compound	symmetry	case	theory	remark	result	experimental value
P	-	sheet, under +0.8% of biaxial strain in its plane	HSE06	-	ionization energy 5.51 eV	-
ordered Ge₀.₂₅Si₀.₇₅	P6̄m2, hexagonal	P-for-Si substitution (site 3 of 3), 4.17% P doping	LAK	-	calculated largest Eg near the Fermi energy 0.568 eV; calculated gap between the highest occupied and lowest unoccupied levels 0.000 eV	-
CGe₃Si₄	P4̄2m, tetragonal	(001) biaxial strain, ε∥ = -3%	GFN1-xTB (tight binding)	-	mean density of states in a window of roughly ±0.4 eV centred on EF 0.237 states/eV per atom	-
RuRhAgAl	F-43m	neutral Ru vacancy, 32-atom cell	PBEsol	-	mean density of states in a window of roughly ±0.4 eV centred on EF 1.015 states/eV per atom	-
Pd	-	(111) face, 13.4 Å thick film	PBEsol	-	surface energy σ 1.76 J m-2	Pd (fcc, Fm-3m): mean surface energy 2.1 J/m²
NbS₄Se₂W₂	Cm, monoclinic	free-standing 2D crystal, number of layers: 1	r2SCAN+rVV10	-	calculated energy band gap 0.00 eV	-
MnO₄W	P2/c, monoclinic	(001) face, 10.0 Å thick film	PBE	doubtful: it includes the strain energy of another functional's geometry	surface energy σ 0.94 J m-2	-
CHfN₂Ti₂	I4/mmm, tetragonal	-	PBEsol	-	mean density of states in a window of roughly ±0.4 eV centred on EF 0.358 states/eV per atom	-
Cd₂Hg₃S₃Te₃Zn	Cm, monoclinic	-	LDA	-	E_form -0.33 eV/atom	-
Al2B3N5	Cm	neutral N vacancy (site 5 of 5), 30-atom cell	PBEsol	-	average outward displacement of the defect's nearest neighbors 0.312 angstrom; largest atomic shift in the host crystal 0.570 angstrom	-
Na₃S₂SbSe₂	Fmm2, orthorhombic	-	r²SCAN	-	direction-averaged optical dielectric constant 4.707; long-wavelength index of refraction (isotropic average) 2.170	-
TlGeI3	Cmcm	neutral Ge vacancy, 30-atom cell, from the pure elements	r²SCAN	doubtful	formation energy 1.04 eV	-
wurtzite AlN	P63mc	neutral Al interstitial, 48-atom cell, Al-rich	SCAN	doubtful: it includes the strain energy of another functional's geometry	formation energy 9.98 eV	-
CuTi	Pnma, orthorhombic	-	r²SCAN	-	mean density of states in a window of roughly ±0.2 eV centred on EF 1.204 states/eV per atom	-
Al₂NiRu	P4/mmm, tetragonal	Co-for-Ru substitution, 1 out of 8	PBE	-	cell parameter a 2.990 angstrom; c-axis lattice parameter 5.715 angstrom; mean distance between the dopant and its 14 nearest neighbours 2.700 angstrom; change in average atomic volume -0.985 %	-
GaIn₂P₃	P3m1, trigonal	-	HSE06@PBE	-	calculated energy band gap 1.32 eV	-
antifluorite Ir₂P	-	(111) face, 9.7 Å thick film	LDA	-	mean density of states in a window of roughly ±0.2 eV centred on EF 0.333 states/eV per atom	-
cubic InN	-	-	PET-OMAD-S (machine-learned potential)	-	mean atomic volume 15.5 A^3/atom	InN (P63mc): volume 15.39 Å³/atom (diffraction)
ordered Sc₀.₅In₀.₅N	R3̄m, rhombohedral	-	PBE	-	C13 86.55 GPa; C33 353.3 GPa; C44 92.93 GPa	-
MoNbS₈W₂	P6̄m2, hexagonal	-	PBE+D3(BJ)	-	C44 18.12 GPa; Poisson's ratio νH in the Hill approximation 0.224	-
ordered Ge₀.₂₅Si₀.₇₅O₂	Cmmm, orthorhombic	neutral vacancy on the O sublattice (site 2 of 3), supercell size: 24 atoms	r²SCAN	-	average outward displacement of the defect's nearest neighbors -0.062 angstrom; largest atomic shift in the host crystal 0.401 angstrom	-
GeO₄Sn₂Zn	Pm, monoclinic	-	rVV10	-	conduction-band effective mass 0.68 m_0	-
ordered Zn₀.₅Cd₀.₅SnO₃	R3, rhombohedral	-	PBE	-	speed of sound (shear waves, polycrystal) 2.373 km/s; Debye temperature derived from elastic moduli 340.9 K	-
Zr	Cmcm	-	PBE	-	mean atomic volume 23.4 A^3/atom	Zr (Im-3m): volume 23.72 Å³/atom (diffraction)
monoclinic InGaO3	C2/m	(100) surface, 12.9 Å film	PBE	-	conduction band minimum below the vacuum level 4.99 eV	-
ordered In₀.₅Ga₀.₂₅Al₀.₂₅As	R3m, rhombohedral	Ge-for-In substitution (site 2 of 2), 12.5% Ge doping	WC	-	calculated gap between the highest occupied and lowest unoccupied levels 0.000 eV	-
TiMo2	Fmmm	(010) surface, 9.1 Å film	r2SCAN+rVV10	doubtful: it includes the strain energy of another functional's geometry	surface energy σ 2.82 J m-2	-
HfSe₆Sr	-	neutral Hf-on-Sr antisite defect in a sheet, supercell size: 32 atoms	r²SCAN	-	mean density of states in a window of roughly ±0.4 eV centred on EF 0.209 states/eV per atom	-
ordered Ga₀.₅Al₀.₅N	P4/mmm, tetragonal	(110) face, 8.3 Å thick film	rSCAN	-	conduction band minimum below the vacuum level 3.12 eV	-
ordered Sc₀.₇₅In₀.₁₂₅Al₀.₁₂₅N	Pmmm, orthorhombic	C-for-N substitution (next to 1 Al and 5 Sc), 12.5% C doping	r²SCAN	doubtful	net μ_spin per cell 0.203 μ_B; maximum local spin moment 0.079 μ_B	-
LiNbO3-type LiO₃Ta	-	Hg-for-Li substitution, 1 out of 8	PBEsol	-	net μ_spin per cell 0.997 μ_B; maximum local spin moment 0.383 μ_B	-
O₃SSr	P2₁/m, monoclinic	neutral Li interstitial defect, relative to the pure elements, supercell of 30 atoms	r²SCAN	-	formation energy 1.78 eV	-